Computed values

## YAg5 (space group F-43m)
MACE-MPA-0 (machine-learned potential) results
remark: without LO-TO splitting
highest zone-center phonon frequency: 226 cm-1

## RhPt2Cd (space group C2/m, No. 12)
HSEsol results
density of states within about 0.4 eV of the Fermi level: 0.601 states/eV per atom

## LaAg2Al2 (space group I4/mmm, No. 139), +0.75% biaxial strain in the (110) plane
HSE results
lowest optical phonon at the zone centre (negative if imaginary): 59.19 cm⁻¹

## ordered Hf0.5Ti0.5Ir (space group Imma, No. 74)
rMS-RPBEl results
density of states within about 0.4 eV of the Fermi level: 0.643 states/eV per atom
energy of mixing from TiIr and HfIr in the Cmmm structure: 18.18 meV/atom

## tantalum diboride (space group P63/mmc, No. 194)
r²SCAN results
volume: 10 Å³/atom
measured: TaB2 (P6/mmm): volume 8.90 Å³/atom (diffraction)

## MgAgCl3 (space group P-31m, No. 162), +2.4% biaxial strain in the (11-20) plane, other dimensions held
PET-MAD-S 1.6 (machine-learned potential) results
energy relative to the unstrained cell: 3.804 meV/atom
mean in-plane stress, positive in tension: 0.902 GPa

## Mn2As (space group P4/nmm)
DFT-LDA results
calculated band gap: 0.0 eV

## AlSnSbTe4 (space group R3m, No. 160)
rVV10 results
density of states within about 0.2 eV of the Fermi level: 0.097 states/eV per atom

## MgCdHg2Te4 (space group P-42m)
HSE results
calculated smallest direct gap: 1.075 eV

## NbOClBr2 (space group C2, No. 5), -2.4% uniaxial strain along [100], other dimensions held
rVV10 results
remark: without LO-TO splitting
highest zone-center phonon frequency: 595 cm-1

## YAl3Si2O10 (space group Pnn2, No. 34)
r²SCAN results
lowest optical phonon at the zone centre (negative if imaginary): -190.4 cm⁻¹
mean electronic relative permittivity: 2.768
long-wavelength refractive index (mean over directions): 1.664

## MgCdSTe (space group R3m, No. 160)
revTPSS results
calculated smallest direct gap: 0.975 eV

## dicopper tin trisulfide (space group Imm2, No. 44), +2% biaxial strain in the (001) plane, other dimensions held
HISS results
energy relative to the unstrained cell: 7.334 meV/atom
mean in-plane stress, positive in tension: 2.812 GPa

## nickel diantimonide (space group Fm-3m, No. 225)
GGA-PBEsol results
elastic constant C44: 11.61 GPa
Poisson's ratio (Hill average): 0.385
longitudinal speed of sound in a polycrystal: 4.036 km/s
transverse speed of sound in a polycrystal: 1.743 km/s
elastic Debye temperature: 212.5 K

## lanthanum oxide (space group R-3c, No. 167)
r²SCAN results
density: 6.138 g/cm³
mean distance to the nearest neighbour: 2.401 Å
lattice constant a: 6.251 Å
lattice constant c: 15.63 Å
shortest distance from La to another atom: 2.401 Å
measured: La2O3 (P-3m1): density 6.51 g/cm³ (theoretical full density)

## Cu2ZnGeSe2Te2 (space group Fmm2)
optB86b-vdW results
density of states within about 0.2 eV of the Fermi level: 0.116 states/eV per atom

## RbCdCl3 (space group P63/mmc), +1.5% biaxial strain in the (10-10) plane
HSE results
calculated band gap: 4.9 eV

## Ga4BAs4Sb (space group R3m)
HSE results
calculated band gap: 0.0 eV

## HfTeSe (space group C2/m)
rVV10 results
volume: 29 Å³/atom

## Rb2SrSnS4 (space group I-42m)
HSEsol results
calculated smallest direct gap: 3.358 eV

## B5N3As2 (space group Imm2, No. 44), on the lattice of B5N3P2
r²SCAN results
reflectance at 589 nm: 20.46 %
extinction coefficient at 589 nm: 0.073
refractive index at 193 nm: 3.404
extinction coefficient at 193 nm: 1.287

## Hf2Zn (space group I4/mmm)
TPSS results
volume: 19 Å³/atom

## SnGeSeTe (space group P21/m, No. 11)
rVV10 results
formation energy: -0.2 eV/atom

## Au3CuCl4 (space group I-42m), on the lattice of Ag3CuCl4
GGA-PBEsol results
remark: without LO-TO splitting
highest zone-center phonon frequency: 238 cm-1

## MnHgCl2 (space group C2/m), +0.8% biaxial strain in the (010) plane
SevenNet-0 (machine-learned potential) results
remark: doubtful: it relaxed to a cell whose proportions differ from the given one's by over 8%
highest zone-centre vibration of the computed cell: 235.2 cm⁻¹
energy relative to the unstrained cell: 0.236 meV/atom
mean in-plane stress, positive in tension: 0.148 GPa

## Y5Sc3O4 (space group C2, No. 5)
r²SCAN results
formation energy: -2.1 eV/atom

## GeSi8C (space group R3m, No. 160), at 16 GPa
MACE-MPA-0 (machine-learned potential) results
lowest optical phonon at the zone centre (negative if imaginary): 50.25 cm⁻¹

## Cu2InGaSe2S2 (space group Fmm2, No. 42), -2.25% uniaxial strain along [010]
GGA-PBEsol results
remark: without LO-TO splitting
highest zone-center phonon frequency: 325 cm-1

## TiSb2O6F2 (space group P-3)
rVV10 results
remark: without LO-TO splitting
highest zone-center phonon frequency: 793 cm-1

## LaBi2O4Br (space group P4/mmm)
GGA-PBEsol results
volume: 18 Å³/atom

## CaMgIn (space group P4/nmm, No. 129)
GGA-PBEsol results
remark: without LO-TO splitting
highest zone-center phonon frequency: 238 cm-1

## Mn3FeAl4 (space group P4/mmm), -1.5% biaxial strain in the (110) plane
DFT-LDA results
density of states within about 0.2 eV of the Fermi level: 0.868 states/eV per atom
spin polarisation near the Fermi level: -59.75 %
largest spin moment on one atom: 1.879 μB